First-principles data

crystal; space group; system; experiment; method; remark; result
VCrCl6; -; nanosheet, +3% in-plane biaxial strain; -; DFT-r2SCAN; -; magnetic moment 0.6 μ_B/atom
N-phase NaNbO3; -; -; -; PET-OMat-S (machine-learned potential); -; "C44 32.73 GPa; Poisson's ratio νH in the Hill approximation 0.309; polycrystalline longitudinal sound velocity 6.051 km s⁻¹; polycrystalline transverse sound velocity 3.184 km s⁻¹; Debye characteristic temperature from elastic data 455.6 K"
Ti4S2Se3Te3; P3m1; at the lattice parameters of Mo4S2Se3Te3; -; DFT-PBE; -; calculated band-gap energy 0.0 eV
Li2SbOF5; P3_1; -; -; DFT-PBE; -; "unit-cell edge length a 5.093 Å; lattice parameter c 13.86 Å; density ρ 3.947 g/cm3; mean nearest-neighbour distance 1.935 Å; minimum first-shell distance around O 1.853 Å; first-shell O bond distance (max.) 1.907 Å"
ZnSnO3; R3c; +3% biaxial strain in the (0001) plane; -; DFT-PBE; doubtful; "ε∞ (isotropic average) 5.497; directionally averaged long-wavelength refractive index 2.345"
InScO3; R3; -; -; MACE-MPA-0 (machine-learned potential); -; C44 49.15 GPa
Na2Au2PbGe; Cm; (001)-plane biaxial strain: +4.5%; -; PET-OMAD-S (machine-learned potential); -; volume per atom 23 Å^3/atom
quartz-type GeO2; -; -; -; DFT-PBEsol; -; energy difference ΔE with respect to the P3221 phase 0.00 meV atom⁻¹
Fe2TeO6; P4_2/mnm; alternating spin-up and spin-down (100) planes; Fe2TeO6 (P42/mnm): volume 10.69 Å³/atom (diffraction); DFT-PBEsol; -; volume per atom 11 Å^3/atom
cubic K2SnCl6; Fm-3m; +1.5% biaxial strain in the (001) plane; -; DFT (LDA); -; calculated band-gap energy 2.1 eV
Li8SiGeO8; Amm2; -; -; GLLB-SC; -; calculated band-gap energy 8.0 eV
NaLiBi2Se4; P4mm; -; -; DFT-PBEsol; doubtful: the gap is so narrow that the bands may be crossed or inverted; calculated band-gap energy 0.1 eV